ZnMnF$_{5}$ (P-1) / r2SCAN meta-GGA / theoretical VBM–CBM gap 1.20 eV
CsTl4F5 (I-4) / an optimally tuned hybrid with spin-orbit coupling / theoretical VBM–CBM gap 5.23 eV
HfCoBC (P4/nmm) / r2SCAN meta-GGA / theoretical VBM–CBM gap 0.00 eV
Sr2SiS4 (Fd-3m) / r2SCAN+rVV10 / theoretical VBM–CBM gap 0.73 eV [experimental value: Sr2SiS4 (P21/m): optical gap 4.35 eV (roughly, the onset of absorption, at an unstated temperature, by diffuse reflectance, on a powder)]
Rb$_{2}$SiF$_{6}$ (rubidium hexafluorosilicate) (Fm-3m) / an optimally tuned hybrid with spin-orbit coupling / theoretical VBM–CBM gap 13.41 eV
MnNiAs (Pnma) / r2SCAN+rVV10 / theoretical VBM–CBM gap 0.00 eV
Sr$_{2}$BiVO$_{6}$ (Cmc2$_{1}$) / HSE06 hybrid DFT / theoretical VBM–CBM gap 4.18 eV
Ba$_{2}$S$_{2}$O$_{7}$ (Pm) / r2SCANh / theoretical VBM–CBM gap 5.03 eV
BeThF6 (Fm-3m) / r2SCAN0 / theoretical VBM–CBM gap 10.26 eV
Cs$_{2}$Na$_{2}$SnSe$_{4}$ (Ibam) / DFT (PBE) / theoretical VBM–CBM gap 1.67 eV
KLiS (P4/nmm) / HSEsol / theoretical VBM–CBM gap 4.19 eV
RbAgBr$_{3}$ (I4/mmm) / HSEsol / theoretical VBM–CBM gap 0.00 eV
ordered Rb0.2Li0.8F (I41/amd) / r2SCAN0 / theoretical VBM–CBM gap 11.08 eV
CaO2 (Pnma) / HSE06 hybrid DFT / theoretical VBM–CBM gap 4.70 eV
LiSiBO$_{4}$ (P1) / HSE06 with spin-orbit coupling / theoretical VBM–CBM gap 8.46 eV
double perovskite Cs$_{2}$NaInF$_{6}$ / r2SCAN+rVV10 / theoretical VBM–CBM gap 6.54 eV
CaMgTe$_{2}$ (I-42d) / HSE06 hybrid DFT / theoretical VBM–CBM gap 3.56 eV
InSnCl$_{3}$ (Cmcm) / HSE06 hybrid DFT / theoretical VBM–CBM gap 2.60 eV
RuNbI$_{6}$ (F222) / HSE06 hybrid DFT / theoretical VBM–CBM gap 0.00 eV
LaNiGe$_{2}$ (Cmcm) / r2SCAN meta-GGA / theoretical VBM–CBM gap 0.00 eV
NeLiBr (P6$_{3}$mc) / r2SCAN+D4 / theoretical VBM–CBM gap 5.50 eV
KNbS$_{2}$ (P-6m2) / HSE06 hybrid DFT / theoretical VBM–CBM gap 1.27 eV
Ra$_{2}$SbI (R-3m) / HSE06 hybrid DFT / theoretical VBM–CBM gap 1.68 eV
Np$_{3}$Zr$_{3}$Ru$_{4}$Bi$_{2}$ (P4/mmm) / DFT (PBE) / theoretical VBM–CBM gap 0.00 eV